{"compound": "hexagonal ThMn2", "space_group": "P6_3/mmc", "system": "spins ferromagnetic", "method": "AM05", "net moment [μB/atom]": 0.9}
{"compound": "tetragonal Ba2FeTaO6", "space_group": "P4/mmm", "system": "+3% shear strain between [001] and [110]", "method": "LAK", "net moment [μB/atom]": 0.5}
{"compound": "CrFePd6", "space_group": "I4mm", "system": "+0.75% uniaxial strain along [110]", "method": "DFT-LDA", "remark": "doubtful: the cells may be in different spin or electronic states, so their differences needn't come from the stated change", "net moment [μB/atom]": 0.3}
{"compound": "rhombohedral VO", "space_group": "R-3m", "system": "-0.5% uniaxial strain along [0001]", "method": "mBJ", "net moment [μB/atom]": 0.0}
{"compound": "monoclinic MnPt2CoB2", "space_group": "Cm", "method": "revPBE", "net moment [μB/atom]": 0.7}
{"compound": "tetragonal Ca2CuFeO4", "space_group": "P4/mmm", "system": "+3.6% biaxial strain in the (001) plane", "method": "DFT (PBEsol)", "net moment [μB/atom]": 0.4}
{"compound": "CaFe4Sb12", "space_group": "Im-3", "method": "DFT (PBE)", "net moment [μB/atom]": 0.1}
{"compound": "tetragonal TiTaO4", "space_group": "P-42_1m", "system": "-2.25% biaxial strain in the (001) plane, other dimensions held", "method": "DFT-LDA", "net moment [μB/atom]": 0.1}
{"compound": "L10 NiPt", "space_group": "P4/mmm", "method": "r2SCAN meta-GGA", "net moment [μB/atom]": 0.7, "measured": "Ni0.5Pt0.5 (alloy, Fm-3m): saturation moment per atom 0.22 μB (average moment per atom)"}
{"compound": "orthorhombic VW2NbS8", "space_group": "Pmm2", "system": "+1.5% biaxial strain in the (010) plane", "method": "vdW-DF-C09", "net moment [μB/atom]": 0.0}
{"compound": "trigonal Ba2SiMnS6", "space_group": "P-3m1", "method": "DFT (PBEsol)", "net moment [μB/atom]": 0.3}
{"compound": "cubic CdNi3O4", "space_group": "Pm-3m", "system": "+1% uniaxial strain along [111]", "method": "DFT (PBEsol)", "remark": "doubtful", "net moment [μB/atom]": 0.2}
{"compound": "BaMoP2O8", "space_group": "C2/m", "method": "WC", "net moment [μB/atom]": 0.2}
{"compound": "monoclinic RhCoPt2", "space_group": "C2/m", "system": "+1% uniaxial strain along [001]", "method": "DFT (PBE)", "net moment [μB/atom]": 0.8}
{"compound": "KMnBO3", "space_group": "P63/mmc", "method": "r2SCAN meta-GGA", "net moment [μB/atom]": 0.0}
{"compound": "L12 Fe3Ga", "system": "spins ferromagnetic", "method": "vdW-DF2", "net moment [μB/atom]": 1.7}